Simulation summary

crystal & space group & system & expt. & functional & result \\
\hline
trigonal barium magnesium iodide (BaMg$_2$I$_6$) & P-31m, no. 162 & (10-12)-oriented surface & - & r²SCAN+rVV10 & surface energy γ 0.12 J/m^2 \\
tetragonal lanthanum copper oxyselenide & P4/nmm, no. 129 & - & band gap = 2.82 eV (tetragonal, direct) & HSE06 & calculated E$_g$^dir 2.68 eV \\
orthorhombic rubidium zirconium niobium telluride (Rb$_2$Zr$_{11}$NbTe$_8$) & Cmmm, no. 65 & - & - & r2SCAN & enthalpy of formation -0.86 eV atom⁻¹ \\
orthorhombic aluminum zirconium telluride (AlZrTe) & Cmcm, no. 63 & (010)-oriented surface & - & PBE & surface energy γ 0.01 J/m^2 \\
monoclinic InTiSeBr$_5$ & P2, no. 3 & - & - & r²SCAN+rVV10 & density 4.61 g/cm^3; cohesion energy 3.33 eV atom⁻¹ \\
trigonal lead bromide iodide & P-3m1, no. 164 & - & - & r²SCAN+rVV10 & magnetization M 0.00 μB/atom \\
(111) cubic Pa-Ta compound Pa$_3$Ta surface & Pm-3m, no. 221 & - & - & PBE & vacuum work function 3.50 eV \\
cubic Ba-Ir-Au compound Ba$_2$IrAu & Fm-3m, no. 225 & - & - & PBE & mean atomic volume 29.1 A^3/atom \\
tetragonal LaCoBN & P4/nmm, no. 129 & - & - & r2SCAN & mean atomic volume 12.8 A^3/atom \\
hexagonal lithium barium phosphide (LiBaP) & P-6m2, no. 187 & - & - & r2SCAN & mean atomic volume 25.4 A^3/atom \\
tetragonal ZrCuGeAs & P4/nmm, no. 129 & - & - & r2SCAN & mean atomic volume 16.6 A^3/atom \\
monoclinic zirconium nitride fluoride & P2$_1$/c, no. 14 & - & - & HSE06 & calculated E$_g$^dir 3.75 eV \\
orthorhombic barium disilicide & Cmmm, no. 65 & - & BaSi2 (P-3m1): volume = 25.20 Å³/atom (diffraction) & PBE & mean atomic volume 25.4 A^3/atom \\
orthorhombic radium nickel silicide (RaNiSi) & Pnma, no. 62 & (101)-oriented surface, no spin & - & r2SCAN & surface energy γ 0.64 J/m^2 \\
orthorhombic yttrium oxynitrate & Pcca, no. 54 & - & - & HSE06 & calculated energy gap 4.53 eV \\
Li-doped MgSe (10^17.65 cm⁻³) grown at 680 °C with an anion share of 1 & - & - & - & VASP (PBEsol) & log10 of the hole concentration in cm⁻³ 13.53; log10 concentration at the solubility limit (at./cm³) 20.74; solute supersaturation Δμ -0.390 eV \\